Computed values

crystal & space group & case & measured & functional & result \\
\hline
NaBrF₂ & P6₃/mmc & uniaxially strained by -1% along [0001] & - & HSE & calculated minimum vertical band gap 3.244 eV \\
Sr₆S₅Te & C2/m & - & - & HSE & calculated minimum vertical band gap 3.438 eV \\
Al₂InGa₂As₅ & Cm & ε_biax = +2.4% in the (010) plane, all other strains zero & - & HSE & calculated minimum vertical band gap 1.077 eV; E(ε) − E(0) 14.12 meV per atom; average in-plane normal stress (+ tensile, − compressive) 3.737 GPa \\
Al₂InP₃ & P3m1 & - & - & DFT-LDA & calculated minimum vertical band gap 1.906 eV \\
MgGaAlSeSTe₂ & P1 & - & - & HSE & calculated minimum vertical band gap 2.798 eV \\
YFBr₂ & P6₃/mmc & - & - & HSE06+D3 & calculated minimum vertical band gap 5.115 eV \\
diindium trioxide & C2/m & in the Y₂O₃ lattice & unstrained In2O3 (cubic bixbyite, Ia-3): band gap = 2.7 eV (single crystal, photoemission) & PBE0 & calculated minimum vertical band gap 2.208 eV \\
NaGeSb & P6₃mc & biaxially strained by -1% in the (0001) plane & - & GW (G0W0 from HSE06) & calculated minimum vertical band gap 1.462 eV \\
Cd₃Hg₂STe₄ & R3m & - & - & HSE & calculated minimum vertical band gap 0.593 eV \\
ScAl₅N₆ & P3m1 & biaxially strained by -1.5% in the (0001) plane & - & r2SCANh & calculated minimum vertical band gap 4.067 eV \\
CuGaCl₄ & I-4 & ε_biax = +2% in the (001) plane, all other strains zero & - & r²SCAN & calculated minimum vertical band gap 2.418 eV \\
strontium lutetium oxide & Cmcm & - & - & HSE & calculated minimum vertical band gap 4.814 eV \\